Calculated properties

compound, symmetry, case, functional, remark, result, experiment
tetragonal MoCr₈, No. 139, -, vdW-DF-cx, -, computed electronic band gap 0.00 eV, -
tetragonal Ba₂ZrPbO₆, No. 87, -, r2SCAN+rVV10, without LO-TO splitting, highest Γ-point phonon frequency 746 1/cm, -
cubic ScIrSn, No. 216, -, vdW-DF3-opt1, -, computed electronic band gap 0.00 eV, -
CaTi2Pt2, I4/mmm, -, r²SCAN, -, lowest optical-branch frequency at the BZ center (negative for an imaginary mode) 110.3 1/cm, -
orthorhombic ordered Ba₀.₅Sr₀.₅O, No. 57, 2/2 SL, r²SCAN, -, theoretical density 5.692 g/cm^3; mean NN distance 2.594 angstrom; lattice constant a 7.417 angstrom; b 6.318 angstrom; unit cell dimension c 6.398 angstrom; average distance d_avg from Ba to the 6 nearest atoms 2.714 angstrom, -
BaLa2O2, I4/mmm, -, BLYP, doubtful: it relaxed to a cell whose proportions differ from the given one's by over 8%, V/N 34.5 Å³ per atom, -
wurtzite ZnTe, P63mc, +0.75% biaxial strain in the (10-10) plane, LDA+SOC, -, computed electronic band gap 0.62 eV, "ZnTe (P63mc): band gap = 2.3 eV (nanostructure, micro-photoluminescence of single nanowires at room temperature)"
monoclinic SnGe₄O₉, No. 5, -, r²SCAN, -, lattice constant a 7.385 angstrom; b 11.51 angstrom; unit cell dimension c 4.645 angstrom; theoretical density 5.126 g/cm^3; mean NN distance 1.790 angstrom; lattice parameter β (conventional cell) 114.8 degrees, -
rhombohedral Mg₂Pb₃S₄Se, No. 160, -, GGA-PBEsol, -, lowest optical-branch frequency at the BZ center (negative for an imaginary mode) -25.23 1/cm, -
monoclinic Pb₂HgSnSe₄, No. 10, -, r²SCAN, -, V/N 27.3 Å³ per atom, -
SnHgSeTe, P-6m2, -, v2-sregTM, -, D(E) averaged from about 0.2 eV below to about 0.2 eV above EF 0.162 states/eV per atom, -
rhombohedral CdZn₄S₄Te, No. 160, -, PBEsol0, -, computed smallest valence-to-conduction band gap at the same k-point 1.668 eV, -
NaLi3Se2, P-4m2, on the lattice of NaLi3S2, r2SCAN+D3(BJ), -, computed electronic band gap 3.48 eV, -
tetragonal AuAlS₂, No. 122, -, TPSSh, -, computed electronic band gap 1.64 eV, -
orthorhombic TaTiWSi₆, No. 42, -, GGA-PBEsol, without LO-TO splitting, highest Γ-point phonon frequency 376 1/cm, -
orthorhombic TiTaSi₂, No. 71, -, GGA-PBEsol, -, computed electronic band gap 0.00 eV, -
NaYOsH6, F-43m, at 12 GPa, GGA-PBEsol, -, V/N 8.3 Å³ per atom, -
monoclinic YPb₂NbO₆, No. 12, -, LDA, -, heat of formation -2.62 eV/atom, -
orthorhombic SbNbO₄, No. 36, -0.8% isotropic strain within the (001) plane, SG4, -, V/N 13.6 Å³ per atom, unstrained SbNbO4 (Pna21): volume = 13.47 Å³/atom (diffraction)
cubic Cu₂P, No. 225, -, optB86b-vdW, -, D(E) averaged from about 0.4 eV below to about 0.4 eV above EF 0.404 states/eV per atom, -
monoclinic BeZn₂Ge₃As₆, No. 5, -, GGA-PBEsol, -, heat of formation -0.12 eV/atom, -
spinel Sn₃N₄, No. 227, -, B3PW91, -, computed smallest valence-to-conduction band gap at the same k-point 1.967 eV, "band gap = 1.6 eV (powder, soft X-ray absorption and emission spectroscopy)"
cubic VFe₃, No. 221, -, r²SCAN, doubtful, V/N 12.0 Å³ per atom, -
rhombohedral LuIrF₆, No. 148, -, HSE, doubtful, CBM effective mass 1.21 m_e, -
tetragonal ordered Cs₀.₅Rb₀.₅F, No. 123, -, SCAN+rVV10, -, computed smallest valence-to-conduction band gap at the same k-point 7.037 eV, -
AuNiSb, F-43m, -, GGA-PBEsol, -, lowest optical-branch frequency at the BZ center (negative for an imaginary mode) 118.3 1/cm; λ 0.454; electronic mean free path at room temperature 7.727 nm, -
triclinic CsVSSe₂, No. 2, -, GGA-PBEsol, -, bulk elastic modulus 18 GPa, -
rhombohedral Cs₃TaSeTe₃, No. 160, -, GGA-PBEsol, -, lowest optical-branch frequency at the BZ center (negative for an imaginary mode) 28.48 1/cm; mean electronic dielectric constant ε∞ 4.556; directionally averaged long-wavelength refractive index 2.135, -
tetragonal Sc₂RuIr, No. 123, -, SevenNet-0 (machine-learned potential), without LO-TO splitting, highest Γ-point phonon frequency 283 1/cm, -
tetragonal TaVNbRu, No. 99, -, HSE, -, heat of formation -0.32 eV/atom, -
Be4CdS5, I-4m2, -, TASK, -, CBM effective mass 0.44 m_e, -
L11 PtAg, R-3m, -, GGA-PBEsol, without LO-TO splitting, highest Γ-point phonon frequency 194 1/cm, -